Calculated properties

Co₂Ni₃Si₁₀ in Immm, -1.5% [100] uniaxial strain by LDA (remark: doubtful: the average over energy may be far from the value at the Fermi level itself, and can even change the other way) => density of electronic states g(E) within roughly 0.4 eV on either side of the Fermi level 0.172 states/eV per atom
Hg₆Sn₂Se₇Te in Pm by HSE06 => calculated energy gap 0.0 eV
CsKRuF₆ in F4̄3m by CHGNet 0.3.0 (machine-learned potential) => volume 19 Å³/atom
S in Pbam, at 4.5 GPa by PW91 => density of electronic states g(E) within roughly 0.2 eV on either side of the Fermi level 0.387 states/eV per atom, Fermi velocity averaged over the Fermi surface 9.361 10⁵ m/s
ordered NiGe₀.₅Si₀.₅ in Pmc2₁ by SevenNet-0 (machine-learned potential) => E_form -0.4 eV/atom
Au₃Cu in Pm3̄m, +1.5% biaxial strain parallel to (001), zero out-of-plane strain by PBEsol (remark: doubtful) => density of electronic states g(E) within roughly 0.2 eV on either side of the Fermi level 0.274 states/eV per atom
ordered Hf₁.₅Zr₀.₅N in Immm by PBEsol (remark: doubtful: it includes the strain energy of another functional's geometry) => total energy with respect to the Amm2-ordered phase 0.122 meV/atom
MgHgZn₃S₅ in R3m by PBE => directionally averaged hole effective mass (harmonic mean) 0.478 m_0
ordered InP₀.₈As₀.₂ in R3m by GFN1-xTB (tight binding) => B0 64 GPa
KLaNbRuO₆ in F4̄3m, +3% [111] uniaxial strain by vdW-DF-cx => total magnetic moment per atom 0.0 μ_B/atom
GdAuIn in P6̄2m by PBE => largest local magnetic moment (spin contribution) 6.788 μ_B
CdIn₂GeO₆ in P6̄m2, under 8 GPa pressure by PBE => volume strain εV -6.442 %
In3GaSbAs3 in Pm by PBE (remark: without LO-TO splitting) => top zone-centre optical mode 220 cm-1
CoRuCu₄ in P4/mmm by PBEsol => density 8.360 g/cm³, mean nearest-neighbor separation 2.400 Å, a-axis length 3.437 Å, c 6.966 Å, average nearest-neighbor distance at the 9-coordinate Cu site 2.532 Å
WSeTe in P6₃mc by HSE06@PBE => calculated energy gap 1.0 eV
TiMoN in Fdd2 by PET-OMAD-S (machine-learned potential) => total energy with respect to the Imma-ordered phase -14.65 meV/atom
Zn₂GaAl₃O₈ in Cm by MACE-MPA-0+D3(BJ) (machine-learned potential) (remark: without LO-TO splitting) => top zone-centre optical mode 744 cm-1
ordered AlP₀.₂₅As₀.₇₅ in P4̄3m by PBEsol (remark: doubtful) => static dielectric constant 11
hexagonal La2O3 in P-3m1 by CHGNet 0.3.0 (machine-learned potential) (remark: without LO-TO splitting) => top zone-centre optical mode 411 cm-1 [observed: highest zone-centre phonon = 408 cm⁻¹ (single crystal, Raman spectroscopy)]
cubic LaAlO3 in Pm-3m, -1% biaxial strain in the (001) plane by PBE => density 6.491 g/cm³, mean nearest-neighbor separation 2.050 Å, min. O–1NN distance 1.887 Å, longest O bond length in the first coordination shell 1.921 Å, ε⊥ (normal to the (001) plane) 0.766 % [observed: unstrained LaAlO3 (perovskite, R-3c): density = 6.532 g/cm³ (from unit-cell volume)]
SrZrTe₆, isolated sheet by PBEsol (remark: doubtful) => E_vac − EF 4.3 eV
ordered ZnSe₀.₇₅S₀.₂₅ in Pm3̄m by LDA => density of electronic states g(E) within roughly 0.2 eV on either side of the Fermi level 0.287 states/eV per atom
BaCaW₂O₈ in I4̄, (001) in-plane biaxial strain of -1% by PET-OMAD-S (machine-learned potential) => total energy per atom referenced to zero strain 1.201 meV/atom, average in-plane stress (tensile positive) -1.332 GPa
In₄PN₃ in P4̄3m by PET-OMat-S (machine-learned potential) (remark: without LO-TO splitting) => top zone-centre optical mode 465 cm-1